{"compound": "ZrAuAl", "space_group": "Imma", "method": "DFT (PBEsol)", "cell volume per atom [Å3/atom]": 17.6}
{"compound": "Ba₂PbBr₃I₃", "space_group": "P6̄2m", "method": "DFT (PBEsol)", "cell volume per atom [Å3/atom]": 33.9}
{"compound": "NaCl-type gallium telluride", "system": "uniaxial strain ε = +1.5% along [001]", "experiment": "unstrained GaTe (C2/m): volume 29.94 Å³/atom (diffraction)", "method": "OFR2", "cell volume per atom [Å3/atom]": 24.5}
{"compound": "indium oxide (In₂O₃)", "space_group": "Cmcm", "experiment": "In2O3 (R-3c): volume 12.61 Å³/atom (diffraction)", "method": "DFT (PBEsol)", "cell volume per atom [Å3/atom]": 11.9}
{"compound": "In4AlP4Sb", "space_group": "Imm2", "method": "GFN1-xTB (tight binding)", "cell volume per atom [Å3/atom]": 26.4}
{"compound": "C₆H₁₀F₆N₂Si", "space_group": "P2/c", "system": "at a pressure of 4 GPa", "experiment": "C6H10F6N2Si (P2/c) at ambient pressure: volume 9.40 Å³/atom (100 K, diffraction)", "method": "HSE06+D3", "cell volume per atom [Å3/atom]": 8.2}
{"compound": "C4H10N2O4", "space_group": "P212121", "system": "at 2 GPa", "experiment": "C4H10N2O4 (P212121) at ambient pressure: volume 8.11 Å³/atom (diffraction)", "method": "HSE06+D3(BJ)", "cell volume per atom [Å3/atom]": 7.4}
{"compound": "MoNi₇", "space_group": "Fm3̄m", "system": "biaxially strained by -4.5% in the (001) plane", "method": "DFT (PBEsol)", "cell volume per atom [Å3/atom]": 10.5}